DFT results

Task: estimate the optB88-vdW result for a neutral N vacancy in ZrN (P63/mmc) (36-atom cell).
Answer: density of states within about 0.4 eV of the Fermi level 0.307 states/eV per atom

Measurements on ZrTiO4 (alloy, Pbcn) find a band gap of 3.65 eV (diffuse reflectance at room temperature).
Task: estimate the HSE result for ZrTiO4 (P2/c).
Answer: theoretical smallest direct gap 4.459 eV

Task: estimate the MACE-MPA-0 (machine-learned potential) result for neutral La on the Tb site in TbLaCo4 (F-43m) (24-atom host supercell, chemical potentials taken from the elemental phases).
Answer: formation energy 0.25 eV

In the lab, BAs (F-43m) shows a band gap of 1.83 eV (zincblende, single crystal, UV-Vis transmission).
Q: What does HSE06@PBE give for cubic BAs (F-43m)?
A: The theoretical band gap is 1.83 eV.